Experimentally, WC (P-6m2) has a volume of 10.38 Å³/atom (diffraction). r2SCAN+SOC gives hexagonal tungsten monocarbide an atomic volume of 10.4 Å3/atom. DFT (r2SCAN) gives LaFeSi3 [I4mm, No. 107] (-3% strain applied along the [110] axis) a lattice parameter a of 4.114 angstrom, a cell length c of 9.842 angstrom, a volumetric mass density of 5.566 g/cm3, a mean distance to the closest neighbouring atom of 2.403 angstrom, a shortest Fe–X distance (X in the first shell) of 2.263 angstrom and a maximum distance from Fe to its first-shell neighbors of 2.273 angstrom. r2SCAN+rVV10 gives CoRh [Pnma, No. 62] (remark: doubtful: it includes the strain energy of another functional's geometry) a heat of formation of 0.01 eV atom⁻¹. DFT (r2SCAN) gives Li2NbF6 [P-31m, No. 162] a c33 of 118.0 GPa, a c44 of 46.45 GPa, a Poisson's ratio (Hill) of 0.290, a polycrystalline longitudinal elastic wave velocity v_l of 5.364 km s⁻¹, a v_t (polycrystal) of 2.919 km s⁻¹ and a Debye temperature from elastic constants of 440.1 K. MACE-MPA-0 (machine-learned potential) predicts that ordered Hf3Ga0.5Al0.5 [P-6m2, No. 187] has an atomic volume of 20.2 Å3/atom. DFT (PBEsol) gives BaEr2PdO5 [Immm, No. 71] a volumetric mass density of 8.655 g/cm3, a mean distance to the closest neighbouring atom of 2.216 angstrom, a lattice parameter a of 3.915 angstrom, a unit-cell edge length b of 5.692 angstrom, a cell length c of 11.33 angstrom and an average Pd-site bond length (2 nearest neighbors) of 1.958 angstrom. hybrid DFT (HSE06) gives Zn2CrS4 [I-42m, No. 121] a theoretical energy band gap of 2.10 eV. DFT (r2SCAN) gives PdCo3SiGe3 [Cm, No. 8] (-2.4% equibiaxial strain in (100), other strain components zero) a mean distance to the closest neighbouring atom of 2.284 angstrom, a shortest Co–X distance (X in the first shell) of 2.188 angstrom and a maximum distance from Co to its first-shell neighbors of 2.778 angstrom. Experiment gives BaSnO3 (cubic perovskite, Pm-3m) a bulk modulus of 176 GPa (powder, 300 K, high-pressure synchrotron x-ray diffraction). MACE-MPA-0 (machine-learned potential) predicts that BaSnO3 [R-3] has a bulk modulus B of 84 GPa. DFT (PBEsol) gives IrMn [P4/mmm, No. 123] (+1.5% equibiaxial strain in (001), other strain components zero) (remark: doubtful) an E_MCA (positive: easy axis, negative: easy plane) of 0.451 meV/atom and a magnetocrystalline anisotropy energy density (positive for an easy axis) of 5.536 MJ/m³. HISS gives LaHO2 [P2_1/m, No. 11] a theoretical energy band gap of 6.23 eV. DFT (PBEsol) gives Bi2Ge2Se7 [C2/m, No. 12] an atomic volume of 29.5 Å3/atom.